DFT results

compound	space group	system	method	result	observed
Mg4Se3S	P-43m	(210) surface	r2SCAN+rVV10	E_surf 0.98 J/m^2	-
beta-GaGeTe	-	-	r2SCAN+D4	magnetic moment per atom 0.00 μ_B/atom	-
AlZr3(100) surface	I4/mmm	-	r2SCAN meta-GGA	E_surf 1.69 J/m^2	-
LaBaH2OF	P4/nmm	-	HSE06 hybrid DFT	computed band gap 3.45 eV	-
HfBaSi3S9	P-6c2	-	r2SCAN meta-GGA	mass per unit volume 3.11 g/cm3; decomposition energy (negative if stable) 138 meV/atom; E_coh 4.64 eV atom⁻¹	-
β-GaS	-	-	r2SCAN meta-GGA	mean atomic volume 22.7 Å³/atom	volume = 21.57 Å³/atom (diffraction)
ScNiAs	P63/mmc	-	r2SCAN meta-GGA	formation energy per atom -1.06 eV atom⁻¹	-
Y2NiRhSb2	I-42d	-	r2SCAN meta-GGA	magnetic moment per atom 0.00 μ_B/atom	-
Al5CuO9	P-3	-	r2SCAN meta-GGA	mass per unit volume 4.38 g/cm3; decomposition energy (negative if stable) 31 meV/atom; E_coh 5.99 eV atom⁻¹	-
PaGaO4	P2/c	-	r2SCAN meta-GGA	shear modulus 75 GPa; Young's modulus E 198 GPa	-
Pt2Re	Immm	-	r2SCAN meta-GGA	bulk modulus 332 GPa	-
BeLiB5As	P2_1/c	-	r2SCAN+rVV10	mean atomic volume 9.4 Å³/atom	-